DFT results

Task: estimate the LDA result for orthorhombic InB2N3 in Amm2, orthorhombic.
Answer: effective mass of electrons 0.44 m0

Q: What does PBE give for trigonal NbWTi2Se8 in P3m1, trigonal (at a pressure of 6 GPa)?
A: The calculated band gap is 0.00 eV.

Task: estimate the PBE result for rutile-type rhodium dioxide ([110] axis strained uniaxially by +2.25%).
Answer: mean density of states in a window of roughly ±0.2 eV centred on E_F 0.619 states/eV per atom

Q: What does PET-OMat-S+D3(BJ) (machine-learned potential) give for tetragonal In2GaP3 in I-4m2, tetragonal?
A: The ΔE_f is -0.24 eV per atom.

Q: What does GFN1-xTB (tight binding) give for tetragonal ordered Sn0.25Si0.75 in P-4m2, tetragonal (at the lattice parameters of GeSi3)?
A: The elastic tensor component C11 is 154.8 GPa, the elastic tensor component C12 is 80.49 GPa, the elastic tensor component C13 is 99.88 GPa, the elastic tensor component C33 is 141.4 GPa and the elastic tensor component C44 is -20.14 GPa.

Task: estimate the PET-MAD-S 1.6 (machine-learned potential) result for CdZnTe2 in I-42d.
Answer: atomic volume 31.7 Å³ per atom

Q: What does PBE give for rhombohedral ordered Ge0.3Si0.7 in R3m, rhombohedral ((0001)-plane biaxial strain: +3%)?
A: The unit-cell parameter a is 4.038 Å, the lattice parameter c is 47.50 Å, the ρ is 3.078 g/cm^3, the mean NN distance is 2.405 Å, the min. Si–1NN distance is 2.367 Å and the longest Si–X distance (X = first-shell neighbor) is 2.460 Å.

Q: What does PET-OMat-S (machine-learned potential) give for cubic Ta3Ag in Pm-3n, cubic?
A: The atomic volume is 18.0 Å³ per atom.

Task: estimate the PBE+U result for monoclinic EuAgSbS3 in P21/c, monoclinic.
Answer: largest atomic spin magnetic moment 6.730 μB

Q: What does PBE give for monoclinic silicon dioxide in C2, monoclinic ((001)-plane biaxial strain: +2%)?
A: The calculated direct band gap is 5.469 eV.
In the lab, unstrained SiO2 (P42/mnm) shows an optical gap of 8.75 eV (single crystal, 290 K, optical absorption threshold).

Q: What does PBEsol give for monoclinic PtPdAu2 in P2/m, monoclinic ([100] axis strained uniaxially by +0.75%)?
A: The unit-cell parameter a is 4.913 Å, the b is 2.809 Å, the lattice parameter c is 13.77 Å, the ρ is 18.23 g/cm^3, the mean NN distance is 2.808 Å and the min. Pd–1NN distance is 2.806 Å.

Task: estimate the vdW-DF-C09 result for B2 RuGa in Pm-3m, cubic.
Answer: calculated band gap 0.00 eV

Q: What does PET-OMAD-S (machine-learned potential) give for orthorhombic W2MoS9 in Cmmm, orthorhombic (at a pressure of 1.5 GPa)?
A: The atomic volume is 26.5 Å³ per atom.

Q: What does PBEsol give for rocksalt sodium fluoride (remark: without LO-TO splitting)?
A: The highest-frequency Γ mode without LO–TO splitting is 243 cm⁻¹.
Experiment gives it a highest zone-centre phonon of 250.5 cm⁻¹.

Q: What does PBE give for rhombohedral NaLiSbNbO6 in R3, rhombohedral?
A: The atomic volume is 11.5 Å³ per atom.

Q: What does SevenNet-0 (machine-learned potential) give for trigonal Cd6S4SeTe in P3m1, trigonal?
A: The bulk modulus K is 46 GPa.

Task: estimate the r2SCAN result for Sn4GeSi3 in Pmm2.
Answer: ΔE_f 0.13 eV per atom

Task: estimate the PBE result for tetragonal MnAu2 in I4/mmm, tetragonal (at the lattice parameters of BeAu2).
Answer: mean NN distance 2.626 Å and mean Mn-site bond distance (CN = 8) 2.626 Å

Q: What does PBE give for tetragonal Ba2NbSnO6 in P4/mmm, tetragonal ((001)-plane biaxial strain: -1.5%)?
A: The atomic volume is 14.7 Å³ per atom.

Q: What does r2SCAN give for trigonal CdHgZn2S4 in P3m1, trigonal ((0001)-plane biaxial strain: +2%)?
A: The strain perpendicular to the (0001) plane is -1.412 %.

Q: What does PBE give for A15 trimolybdenum silicide in Pm-3n, cubic ((110)-plane biaxial strain: -2%) (remark: doubtful)?
A: The mean density of states in a window of roughly ±0.2 eV centred on E_F is 0.420 states/eV per atom.

Task: estimate the MACE-MPA-0+D3(BJ) (machine-learned potential) result for cubic Sr2TiPbO6 in Fm-3m, cubic (remark: without LO-TO splitting).
Answer: highest-frequency Γ mode without LO–TO splitting 774 cm⁻¹

Q: What does r2SCAN give for cubic barium yttrium tantalate ([110] axis strained uniaxially by +2%)?
A: The calculated band gap is 3.80 eV.
In the lab, unstrained Ba2YTaO6 (Fm-3m) shows a band gap of 4.6 eV (powder, diffuse reflectance).

Task: estimate the PBEsol result for trigonal Mo3IrCuAl3 in P3m1, trigonal ((0001)-plane biaxial strain: -2%).
Answer: atomic volume 15.0 Å³ per atom